First-principles data

trigonal Zn3Se2Te (space group P3m1) | r2SCAN-L | average volume per atom 25 A^3/atom
HgZn4S5 (space group I-4) | SevenNet-0 (machine-learned potential) | average volume per atom 21 A^3/atom
monoclinic In4As2NP (space group Cm), uniaxial strain ε = +2% along [001] | PBEsol | average volume per atom 24 A^3/atom
ZnTe (space group R-3m) | LDA | average volume per atom 26 A^3/atom [lab value: ZnTe (F-43m): volume 28.22 Å³/atom (diffraction)]
tetragonal K4GaBr5 (space group I4), +1% (001) biaxial strain | PET-MAD-S 1.6 (machine-learned potential) | average volume per atom 36 A^3/atom
orthorhombic ordered HfSn0.5Ge0.5O4 (space group C222) | LDA | average volume per atom 13 A^3/atom
hexagonal LiBeAs (space group P6_3mc) | r²SCAN | average volume per atom 13 A^3/atom [lab value: LiBeAs (P4/nmm): volume 14.57 Å³/atom (diffraction)]
orthorhombic Rb4AuBr3 (space group Cmmm) | PBEsol | average volume per atom 40 A^3/atom
Hf3Zn2Sn (space group P4/mmm) | HSE06 | average volume per atom 19 A^3/atom
rhombohedral B4PAsSb2 (space group R3m), uniaxial strain ε = +1% along [11-20] | HSE06 | average volume per atom 15 A^3/atom
CaC6 (space group R-3m) | LDA | average volume per atom 10 A^3/atom
orthorhombic Ti3Cu2NiGaAl2 (space group Amm2) | SevenNet-0 (machine-learned potential) (remark: doubtful: it relaxed to a cell whose proportions differ from the given one's by over 8%) | average volume per atom 14 A^3/atom